DFT results

When Fe2Ba4Te4I5 [I4/m] is calculated with r²SCAN+rVV10, the density is 5.31 g/cm³, the energy above competing phases is 22 meV/atom and the cohesive energy is 3.88 eV/atom.
In experiments on SbSeI (Pnma), the formation enthalpy is -22.3 kcal/mol (vapour pressure measurement). We ran optB86b-vdW on SbSeI [Pnma] and found that its formation energy is -0.3 eV per atom.
We ran the learned potential PET-OMATPES, at its own relaxed structure and not DFT's on FeWP [Cmcm] and found that its volume in a learned potential, at its own relaxed structure is 11.71 Å³ per atom, its formation energy in a learned potential, at its own relaxed structures is 0.033 eV per atom and its energy above rivals in a learned potential, at its own relaxed structures is 334 meV per atom.
We ran DFT (r2SCAN) on Li3VO4 [P63mc] and found that its net magnetic moment is 0.0 μB per atom.
When TiCuLaSrO6 [F-43m] is calculated with DFT (r2SCAN), the volume is 12 Å³ per atom.
We ran DFT (r2SCAN) on MgMn6Ga2Ge4 [P6/mmm] and found that its density is 6.63 g/cm³, its energy above competing phases is 75 meV/atom, its cohesive energy is 3.39 eV/atom and its states at Fermi level is 0.41 per eV per atom.
When NiTlCs2O4 [C2/m] is calculated with r²SCAN+U, the density is 5.79 g/cm³ and the energy above competing phases is 52 meV/atom.
When Cs2P4O11 [C2] is calculated with an optimally tuned hybrid (PBE-based), the tuned share of exact exchange at short range is 37.5 % and the spread of the Wannier function that it's tuned on is 1.04 Å².
When RuCr2TlO8 [C2/m] is calculated with DFT (r2SCAN), the formation energy is -1.6 eV per atom.
We ran HSEsol on BeBaSi2Te6 [P1] and found that its formation energy is -0.6 eV per atom.
As measured, YTaO4 (P2/c) has a volume of 12.21 Å³/atom (diffraction). When T-YTaO4 [I41/a] is calculated with DFT (r2SCAN), the volume is 12 Å³ per atom.
When NaMnPO4·H2O [P2_1] is calculated with r²SCAN+U+rVV10, the net magnetic moment is 0.0 μB per atom.
We ran DFT (r2SCAN) on LuBiHfO2 [I4mm] and found that its volume is 17 Å³ per atom.
When Gd2O2IBr [P4mm] is calculated with r²SCAN+rVV10, the net magnetic moment is 0.0 μB per atom.
We ran DFT (PBE) on AcCsBr4 [P4/nbm] and found that its net magnetic moment is 0.0 μB per atom.
When SrCO3 (Pnma) is measured, the volume is 12.76 Å³/atom (diffraction). We ran hybrid DFT (HSE06) on SrCO3 [R32] and found that its volume is 15 Å³ per atom.
When Zr2Mn3Si [R-3m] is calculated with DFT (r2SCAN), the largest atomic moment is 3.01 μB, the magnetisation is 0.20 T, the size of the spin polarisation at Fermi level is 17 % and the lead of parallel spins over the best other order is -76 meV per magnetic atom.
When GeW3O8 [P3m1] is calculated with DFT (r2SCAN), the formation energy is -2.0 eV per atom.
We ran hybrid DFT (HSE06) on beta-MnS [F-43m] and found that its theoretical band gap is 3.4 eV.
We ran hybrid DFT (HSE06) on Cr2CaSrO4 [P4/mmm] and found that its theoretical band gap is 2.0 eV.
When Ba4Sr2Bi2O11 [P1] is calculated with DFT (r2SCAN), the density is 6.50 g/cm³, the energy above competing phases is -9 meV/atom and the cohesive energy is 4.82 eV/atom.
We ran DFT (r2SCAN) on elpasolite YNaRb2F6 [Fm-3m] and found that its density is 3.83 g/cm³ and its cohesive energy is 4.78 eV/atom.
In the lab, VOCl2 (Immm) shows a formation enthalpy of -165 kcal/mol (298 K). When VOCl2 [Imm2] is calculated with r²SCAN+rVV10, the formation energy is -2.0 eV per atom.
When ordered ZrSe2.5S0.5 [Pm] is calculated with r²SCAN+rVV10, the formation energy is -1.3 eV per atom.